DFT results

Q: What does DFT (PBEsol) give for MgHf2O5 (Cmcm) (+1% biaxial strain in the (010) plane)?
A: The longest Hf bond length in the first coordination shell is 2.221 Å and the out-of-plane strain ε_⊥ for the (010) orientation is -0.790 %.

Task: estimate the r2SCAN meta-GGA result for Li2O (Fm-3m) (at a pressure of 16 GPa).
Answer: average volume per atom 7 Å^3/atom
Experimentally, Li2O (Fm-3m) at ambient pressure has a volume of 8.22 Å³/atom (diffraction).

Task: estimate the MACE-MPA-0 (machine-learned potential) result for Hf2CGe (Imm2).
Answer: VRH shear modulus G 56.33 GPa, Young's modulus E in the Hill approximation 139.5 GPa, Poisson's ratio (Hill) 0.239, longitudinal sound speed in the polycrystalline material 3.669 km s⁻¹, S-wave velocity of the polycrystalline material 2.150 km s⁻¹ and Debye temperature (elastic) 287.5 K

Task: estimate the non-SCC DFTB (tight binding) result for fluorite-type SiO2 (Fm-3m).
Answer: structural energy difference relative to the P1 form 1569 meV per atom

Q: What does DFT-LDA give for In3Sb2As (P3m1)?
A: The average volume per atom is 31 Å^3/atom.

Q: What does DFT (PBEsol) give for B6N5P (Cm) (ε_biax = +2% in the (010) plane)?
A: The strain-induced change in total energy is 13.23 meV per atom and the average in-plane normal stress (+ tensile, − compressive) is 15.40 GPa.

Task: estimate the PET-OMat-S (machine-learned potential) result for SnSi3 (P-4m2) (ε_biax = -1.5% in the (001) plane).
Answer: lowest zone-center optical phonon frequency (negative if imaginary) 95.70 cm⁻¹

Q: What does HSE06 hybrid DFT give for WMoSe4 (P-6m2)?
A: The computed band gap is 1.4 eV.
Experimentally, Mo0.5W0.5Se2 (monolayer, P63/mmc) has an optical gap of 1.57 eV (monolayer, 300 K, photoluminescence).

Task: estimate the r2SCAN meta-GGA result for La2LuScO6 (Pm).
Answer: m_e* 0.70 m_e

Task: estimate the DFT (PBEsol) result for BaSrTi2O6 (P4mm) (ε_biax = -1.5% in the (001) plane).
Answer: strain-induced change in total energy 5.769 meV per atom and average in-plane normal stress (+ tensile, − compressive) -4.930 GPa

Q: What does DFT (PBEsol) give for an atomically thin sheet of GaTe (in-plane strain: +2%, biaxial)?
A: The EA is 3.9 eV.

Task: estimate the MS2 result for Sc2In2BN5 (Cm).
Answer: computed band gap 0.9 eV

Task: estimate the r2SCAN meta-GGA result for Sn4Ge3 (C2/m).
Answer: computed band gap 0.0 eV

Q: What does DFT-LDA give for Si6C5Ge (P31m)?
A: The computed E_g^dir is 1.457 eV.

Task: estimate the DFT (PBEsol) result for KCdAs (P4/nmm).
Answer: theoretical density 4.656 g/cm³, mean nearest-neighbour distance 2.989 Å, lattice parameter along the a axis 4.521 Å, lattice parameter c 7.903 Å and average distance from the Cd site to its 4 nearest neighbors 2.792 Å

Task: estimate the PW91 result for Pb4SnTe5 (C2/m) (remark: doubtful).
Answer: harmonic mean of the directional hole effective masses 0.087 m_e

Task: estimate the r2SCAN meta-GGA result for delta-WN (P-6m2) (ε_biax = -3% in the (0001) plane).
Answer: average volume per atom 10 Å^3/atom
Experimentally, unstrained WN (P-6m2) has a volume of 10.23 Å³/atom (diffraction).

Q: What does DFT (PBEsol) give for K3BiO3 (P213) (ε_biax = -2.25% in the (111) plane)?
A: The strain-induced change in total energy is 2.622 meV per atom and the average in-plane normal stress (+ tensile, − compressive) is -0.832 GPa.

Task: estimate the r2SCAN meta-GGA result for LiLu4FeO8 (Cmmm).
Answer: largest local magnetic moment (spin contribution) 4.040 Bohr magnetons

Task: estimate the DFT (PBEsol) result for PbGe (P63mc) (ε_biax = +1.5% in the (11-20) plane).
Answer: average DOS within approximately ±0.2 eV of the Fermi level 0.187 states/eV per atom, mean Fermi velocity ⟨v_F⟩ 4.847 10⁵ m/s, strain-induced change in total energy 3.593 meV per atom and average in-plane normal stress (+ tensile, − compressive) 1.206 GPa

Q: What does PBE+D3(BJ) give for Bi2Sb2S3Se3 (R3m) (at 1 GPa)?
A: The (V − V_0)/V_0 is -2.451 %.

Q: What does DFT (PBE) give for LuHgSn (F-43m) (on the lattice of LuAuSn)?
A: The average DOS within approximately ±0.2 eV of the Fermi level is 0.583 states/eV per atom and the mean Fermi velocity ⟨v_F⟩ is 6.184 10⁵ m/s.

Q: What does PBE+D3(BJ) give for La3Ge7 (Cmmm)?
A: The average DOS within approximately ±0.2 eV of the Fermi level is 0.496 states/eV per atom.

Q: What does DFT (PBE) give for TbCo2Si (Pnma)?
A: The E_form is -0.5 eV per atom.